{"formula": "AgMn4O8", "sg": "R-3m", "case": "+2.4% uniaxial strain along [11-20]", "xc": "PBEsol", "mean transverse strain [%]": -0.703}
{"formula": "zirconium monoarsenide", "sg": "Fm-3m", "xc": "PW91", "remark": "without LO-TO splitting", "highest zone-center phonon frequency [cm-1]": 222}
{"formula": "PdCuSn8", "sg": "C222", "xc": "AM05", "computed band gap [eV]": 0.00}
{"formula": "Al3GaO6", "sg": "R3", "case": "+6.75% shear strain between [1-100] and [11-20]", "xc": "PBE+D3", "remark": "doubtful: it includes the strain energy of another functional's geometry", "energy relative to the unstrained cell [meV/atom]": 17.36}
{"formula": "Pt4S3Se4Te", "sg": "Pm", "case": "-1% biaxial strain in the (001) plane", "xc": "rev-vdW-DF2", "longest distance from Te to its first shell of neighbours [Å]": 3.274, "strain normal to the (001) plane [%]": 0.941}
{"formula": "GeIn2O7Si", "sg": "Cm", "case": "-1.2% biaxial strain in the (010) plane", "xc": "PBE", "volume [Å³/atom]": 12.8}
{"formula": "phosphorus", "sg": "Cmce", "case": "at 0.5 GPa", "xc": "LDA", "volume [Å³/atom]": 17.0, "measured": "P (Cmce) at ambient pressure: volume = 19.03 Å³/atom (293 K, diffraction)"}
{"formula": "AlCo3", "sg": "P-3m1", "xc": "PET-OMat-S (machine-learned potential)", "remark": "not the ground state", "formation energy [eV/atom]": -0.06}
{"formula": "As3Cu4Mn4P", "sg": "Amm2", "case": "+2% biaxial strain in the (001) plane", "xc": "PBEsol", "remark": "not the ground state; doubtful", "mean in-plane stress, positive in tension [GPa]": 2.177}
{"formula": "gallium(II) selenide", "case": "two-dimensional structure, +2.4% biaxial strain in its plane", "xc": "PBEsol", "remark": "without LO-TO splitting", "highest zone-center phonon frequency [cm-1]": 296}
{"formula": "MoSe6Te2W3", "sg": "Pmm2", "case": "+3.6% shear strain between [010] and [001]", "xc": "optB88-vdW", "hole mass (harmonic mean over directions) [m_e]": 1.003}
{"formula": "α-tungsten disilicide", "xc": "WC", "computed band gap [eV]": 0.00, "measured": "WSi2 (hexagonal, P6222): band gap = 0.4 eV (film, resistivity vs temperature)"}